Computed values

HSE gives DyVO4 (space group I41/amd, No. 141) a theoretical band gap of 3.90 eV. When it is measured, the band gap is 3.65 eV (powder, diffuse reflectance).

r2SCAN+SOC predicts that the MgScHf(1 0 0) surface (space group P4/nmm, No. 129) (11.1 Å film) has a theoretical band gap of 0.00 eV.

GGA-PBEsol predicts that Cr_Cu in chalcopyrite CuAlS2 (1 in 10) has a theoretical widest gap near the Fermi level of 0.885 eV and a theoretical gap between filled and empty levels of 0.885 eV. When undoped CuAlS2 (chalcopyrite, I-42d) is measured, the band gap is 3.49 eV (direct).

GGA-PBEsol predicts that Va_Pt^× (site 1 of 5) in Mn3Pt12Sn (space group P4/mmm, No. 123) (32-atom cell) has a mean outward shift of the defect site's first shell of neighbours of -0.039 Å and a largest shift of a host atom of 0.063 Å.

HSEsol predicts that the (11-20) surface of AlGeP (space group P3m1) (9.8 Å film) has an electron affinity of 4.60 eV.

GGA-PBEsol gives H_i^× in Ca3Cu2Zn2P4 (space group P-3m1, No. 164) (44-atom cell, from the pure elements) (remark: doubtful) a formation energy of 0.40 eV.

optB88-vdW predicts that the La3GaSi(0 1 0) surface (space group P21/m, No. 11) (9.7 Å film) has a work function of 3.36 eV.

GGA-PBEsol gives ZrCuSn (space group P-6m2) an elastic constant C33 of 167.3 GPa, an elastic constant C44 of 76.89 GPa, a Poisson's ratio (Hill average) of 0.267, a longitudinal speed of sound in a polycrystal of 5.048 km/s, a transverse speed of sound in a polycrystal of 2.846 km/s and an elastic Debye temperature of 357.4 K.